Computed values

At the HSE06 level, CsYMnSe3 [Cmcm] shows a theoretical direct gap Eg^dir of 3.07 eV and a theoretical energy gap including spin-orbit interaction of 3.03 eV.
According to HSE06, SrV4O10 [P-1] has a theoretical direct gap Eg^dir of 2.77 eV, a mass per unit volume of 3.89 g cm⁻³ and a formation energy with respect to competing phases of -7 meV per atom.
At the HSE06 level, Li2HgSnSe4 [I-42m] shows a theoretical direct gap Eg^dir of 1.75 eV and a theoretical energy gap including spin-orbit interaction of 1.62 eV. Experimentally, Li2HgSnSe4 (Pmn21) has a band gap of 1.93 eV (single crystal).
At the HSE06 level, KNaSO4 [P3m1] shows a theoretical direct gap Eg^dir of 7.13 eV.
At the HSE06 level, NaZnP [P4/nmm] shows a theoretical direct gap Eg^dir of 1.77 eV.
According to HSE06, alpha-GeTe [R3m, no. 160] has a theoretical direct gap Eg^dir of 1.08 eV.
At the HSE06 level, Li₂WO₄-IV [C2/c, no. 15] shows a theoretical direct gap Eg^dir of 5.34 eV.
According to HSE06, Te₂Se [P6₃mc, no. 186] has a theoretical direct gap Eg^dir of 0.85 eV.
At the HSE06 level, K₄P₂O₆·4H₂O [Cc, no. 9] shows a theoretical direct gap Eg^dir of 6.28 eV.
According to HSE06, the gallium aluminum oxide Ga₂Al₄O₉ [P3̄c1, no. 165] has a theoretical direct gap Eg^dir of 6.68 eV and a theoretical energy gap including spin-orbit interaction of 6.62 eV.
According to HSE06, α-CdSO₄ has a theoretical direct gap Eg^dir of 5.57 eV.
At the r2SCANh level, the lead oxide PbO [P4/nmm, no. 129] shows a theoretical direct gap Eg^dir of 3.07 eV and a mass per unit volume of 8.74 g cm⁻³. Experimentally, it has a smallest direct gap of 2.84 eV (300 K, optical absorption) and a density of 9.35 g/cm³ (litharge (tetragonal)).
At the HSE06 level, Ba₃Ti₃O₆(BO₃)₂ [P6̄2m, no. 189] shows a theoretical direct gap Eg^dir of 4.15 eV.
According to HSE06+D3, TlSe-type TlInTe₂ [I4/mcm, no. 140] has a theoretical direct gap Eg^dir of 0.86 eV, a theoretical energy gap including spin-orbit interaction of 0.54 eV, a mass per unit volume of 7.77 g cm⁻³ and a formation energy with respect to competing phases of -87 meV per atom. Experiment gives TlInTe2 (I4/mcm) a band gap of 0.86 eV (indirect).
According to HSE06, ordered Mg₀.₂₅Zn₀.₇₅S [P4̄3m, no. 215] has a theoretical direct gap Eg^dir of 3.51 eV, a mass per unit volume of 3.51 g cm⁻³ and a formation energy with respect to competing phases of 14 meV per atom. Experimentally, Mg0.25Zn0.75S (alloy, P63mc) has a band gap of 3.95 eV (film, 300 K, optical transmission).
At the HSE06 level, LiBC4N4 [P-43m] shows a theoretical direct gap Eg^dir of 8.12 eV.